According to PBE, tetragonal NdCo₉Si₂ (space group I4₁/amd) has a mean atomic volume of 12.4 Å³/atom.
According to AM05, hexagonal ordered NiSe₀.₂₅Te₀.₇₅ (space group P6̄m2) has a mean atomic volume of 17.3 Å³/atom.
Measurements on Ca3VN3 (Cmcm) find a volume of 16.02 Å³/atom (diffraction). At the PBEsol level, orthorhombic Ca₃VN₃ (space group Cmcm) shows a mean atomic volume of 15.5 Å³/atom.
As measured, unstrained InAgTe2 (I-42d) has a volume of 33.02 Å³/atom (diffraction). At the r²SCAN level, tetragonal InAgTe₂ (space group P4̄2₁m) (biaxial ε∥ = +3%, (100) plane) shows a mean atomic volume of 29.8 Å³/atom.